First-principles data

crystal  space group  system  measured  functional  cell volume per atom [Å³/atom]
monoclinic Ba₈Ti₆O₁₉(O₂)  No. 6  -  -  r2SCAN+U+rVV10  13.9
LiBiMg4Te3  R3m  -  -  r2SCAN+rVV10  31.1
RbThSnP3  Cmcm  -  -  r2SCAN+rVV10  30.0
monoclinic Y₇Cu₁₆Sc₈AlTe₃₂  No. 12  -  -  HSEsol  26.4
orthorhombic GaSbTe  No. 62  -  -  r²SCAN  33.1
orthorhombic Zr₃S₄  No. 65  -  -  r²SCAN  19.7
Ba2LaV2O7  I4/mmm  -  -  r²SCAN  13.6
tetragonal Ca₅Pd₂Ge  No. 140  -  -  r²SCAN  26.5
rhombohedral ordered Ti₁₃Ta₁.₅Nb₁.₅N₁₆  No. 160  -  -  r²SCAN  9.7
rhombohedral Cu₂₉O₁₆  No. 166  -  -  r²SCAN  13.1
zinc-blende mercury selenide  No. 216  -  volume = 27.98 Å³/atom (diffraction)  r2SCAN+rVV10  29.0
monoclinic Ti₇CuAl₄  No. 6  -  -  r²SCAN  16.1
monoclinic NiSi₂B₂₉As₃₁  No. 8  -  -  r²SCAN  14.0
Cu16Hg8Si7PoTe32  P-42m  -  -  r²SCAN  28.5
orthorhombic ordered Ba₀.₅Sr₀.₅ZrO₃  No. 26  -  -  r²SCAN  14.4
Bi2Cu4ThO4S4  I4/mmm  no spin  -  r2SCAN+rVV10  16.2
SrAs3  C2/m  -  -  r2SCAN+rVV10  25.0
9R-BaRuO3  R-3m  -  volume = 13.78 Å³/atom (diffraction)  GGA-PBEsol  13.4
La31SnO32Se8S16  Cmm2  -  -  r²SCAN  20.5
tetragonal Cr₃Ru₂HgGe  No. 129  -  -  r²SCAN  14.9
tetragonal TaSiSe  No. 129  -  -  r2SCAN+rVV10  18.4
orthorhombic AgZn₆AlTe₂S₆  No. 42  -  -  r²SCAN  22.2
rhombohedral YSc₁₂Zr₆Pt₄₅  No. 160  -  -  r²SCAN  16.4
orthorhombic rhodium vanadate (RhVO₄)  No. 63  -  -  r²SCAN  12.0
MgSe  P63/mmc  -  -  r²SCAN  24.5
Pd2O3  Cmmm  -  -  r²SCAN  11.6
hexagonal Ge₂NbN₄  No. 194  -  -  r²SCAN  11.8
cubic Co₄B₆O₁₃  No. 217  -  volume = 9.11 Å³/atom (diffraction)  r2SCAN+U  9.1
LiPtSb2  P-3m1  -  -  r²SCAN  21.5
tetragonal ordered ZnSn₀.₅Si₀.₅As₂  No. 82  -  -  r²SCAN  23.3
orthorhombic KGeTaO₅  No. 52  -  KGeTaO5 (Pna21): volume = 15.31 Å³/atom (diffraction)  r²SCAN  15.4
cubic Cs₆CdCl₈  No. 225  -  -  r2SCAN+rVV10  41.6